A (101̄0) slab of MgZn₂O₃ (space group P3̄m1, #164) (film 5.2 angstroms in thickness) was studied in LDA, where its ionization potential equals 5.10 eV. A (110) slab of Rh₄CuAl₅ (space group P4/mmm, #123) (film 8.4 angstroms in thickness) was studied in PBEsol, where its surface energy equals 1.95 J/m². Within r²SCAN, a (0001) slab of Ti₆Al₂O (space group P3̄m1, #164) (film 4.6 angstroms in thickness) is found to have a surface energy of 2.36 J/m². ordered In₀.₂Ga₀.₈As (space group I4̄m2, #119) was studied in PBEsol, where its bulk modulus equals 66 GPa. Within PBEsol, Na₂AgTl₃S₆ (space group C2/m, #12) is found to have a bulk modulus of 49 GPa. Ga substituting for Hg in Cd2HgZnTe4 (space group R3m) (1 in 4) was studied in r²SCAN, where its substitution energy equals 0.34 eV. Within r²SCAN+D3(BJ), a sheet of ScBiSb2Se6 (space group Cm) (1 layer) is found to have a hole mass (harmonic mean over directions) of 0.918 m_e. A (101̄0) slab of ScNi₃Ga₂ (space group P6₃/mmc, #194) (film 7.0 angstroms in thickness) was studied in SCAN+rVV10, where its density of states within about 0.2 eV of the Fermi level equals 0.763 states/eV per atom. Within PET-OMat-S (machine-learned potential), TaMn₃Cr₂ (space group Cmmm, #65) is found to have a shear modulus (Hill average) of 91.63 GPa, a Young's modulus (Hill average) of 234.7 GPa, a highest zone-centre vibration of the computed cell of 284.4 cm⁻¹, an energy of mixing from TaCr5 and TaMn5 in the Cmmm structure of -24.00 meV/atom, a Poisson's ratio (Hill average) of 0.280 and a longitudinal speed of sound in a polycrystal of 5.454 km/s. Within r²SCAN, Mg4S3Te (space group P-4m2) is found to have a volume of 25.0 Å³ per atom. Within PBEsol, the neutral point defect V_Al in AuCuAl (space group Ama2, #40) (simulation box of 36 atoms) is found to have a density of states within about 0.4 eV of the Fermi level of 0.291 states/eV per atom. The neutral point defect V_Zr (site 3 of 8) in Zr₇As₄ (space group P1̄, #2) (simulation box of 44 atoms) was studied in HSE06, where its density of states within about 0.4 eV of the Fermi level equals 0.495 states/eV per atom. Within PBEsol, the neutral point defect Ti_Co in TiCo₂Al₃ (space group P4/mmm, #123) (24-atom supercell, referenced to the pure elements) is found to have a defect formation energy of 1.89 eV. Within DD-r²SCANH, HgTl₂SnI₄ (space group C2/m, #12) is found to have a calculated widest gap near the Fermi level of 2.416 eV and a calculated gap between filled and empty levels of 2.416 eV. Within PBEsol, the neutral point defect Co_Cr in CrFeCo₂ (space group P4/mmm, #123) (simulation box of 32 atoms) (remark: doubtful) is found to have a density of states within about 0.4 eV of the Fermi level of 1.124 states/eV per atom, a spin polarisation near the Fermi level of -24.98 %, a net spin moment of the cell of 16.24 μB and a largest spin moment on one atom of 1.984 μB. columbite TiO₂ was studied in HISS, where its calculated widest gap near the Fermi level equals 4.981 eV and its calculated gap between filled and empty levels equals 4.981 eV. Experiment gives TiO2 (Pbcn) an optical gap of 3.18 eV (nanostructure, roughly, taken as an indirect gap, at an unstated temperature, by EELS and diffuse reflectance, on a nanocrystalline powder). A (112̄0) slab of TaNbInC (space group P6̄m2, #187) (film 6.3 angstroms in thickness) was studied in HISS (remark: doubtful: it includes the strain energy of another functional's geometry), where its surface energy equals 2.46 J/m². A (001) slab of ZrIrGa₂ (space group Cmcm, #63) (film 12.8 angstroms in thickness) was studied in r²SCAN, where its surface energy equals 1.74 J/m². The point defect Au_V in L10 VIr (space group P4/mmm, #123) (1-in-16 replacement) was studied in HISS, where its density of states within about 0.4 eV of the Fermi level equals 0.596 states/eV per atom. Within r²SCAN, Nb2Ru7Al5 (space group P2/m) (remark: doubtful: the average over energy may be far from the value at the Fermi level itself, and can even change the other way) is found to have a density of states within about 0.4 eV of the Fermi level of 0.472 states/eV per atom. The point defect Y_Ba (site 2 of 2) in Ba₃Hf₂BiO₉ (space group P3̄, #147) (1-in-9 replacement) was studied in r²SCAN (remark: doubtful: the average over energy may be far from the value at the Fermi level itself, and can even change the other way), where its density of states within about 0.4 eV of the Fermi level equals 0.178 states/eV per atom. Within r²SCAN, Pb₅SSe₂Te₂ (space group C2/m, #12) is found to have an energy of formation of -0.60 eV per atom. Within PBEsol, HfV₃Bi₂ (space group Cmcm, #63) is found to have a volume of 19.7 Å³ per atom. A (010) slab of CuZn₃Ga (space group Cmcm, #63) (film 17.2 angstroms in thickness) was studied in PBEsol, where its work function equals 4.26 eV. ordered Cd₀.₆Zn₀.₄Te (space group Cm, #8) was studied in PBEsol, where its shear modulus (Hill average) equals 17.30 GPa, its Young's modulus (Hill average) equals 45.93 GPa, its highest zone-centre vibration of the computed cell equals 177.8 cm⁻¹, its Poisson's ratio (Hill average) equals 0.328, its longitudinal speed of sound in a polycrystal equals 3.402 km/s and its transverse speed of sound in a polycrystal equals 1.723 km/s. A (110) slab of Rb₃RhH₆ (space group Fm3̄m, #225) (film 9.1 angstroms in thickness) was studied in HSE06, where its distance between the film's outermost nuclei equals 8.367 Å and its shortest distance between two atoms equals 1.640 Å. The (100) surface of In5GaAs2Sb4 (space group C2) (6.7 Å film) was studied in r²SCAN+D3(BJ)-ATM, where its surface energy equals 0.60 J/m². The point defect P_Te in CrPd₅Te (space group P4/mmm, #123) (1-in-4 replacement) was studied in HSE06 (remark: not the ground state), where its net spin moment of the cell equals 15.15 μB and its largest spin moment on one atom equals 3.615 μB. MgPbSnS₃ (space group P3m1, #156) was studied in r²SCAN, where its calculated gap between filled and empty levels equals 0.179 eV. Ta₂NbVO₁₀ (space group P4̄m2, #115) was studied in HSE06, where its median energy of the optical transitions equals 8.147 eV and its energy of mixing from TaVO5 and TaNbO5 in the P4/n structure equals 12.46 meV/atom. Within r²SCAN, MgHfRhGa (space group F4̄3m, #216) is found to have a lattice constant a of 6.442 Å. Within r²SCAN, a (112̄0) slab of FeCo₆Pd (space group P3m1, #156) (film 6.3 angstroms in thickness) is found to have a net moment of 1.83 μB per atom.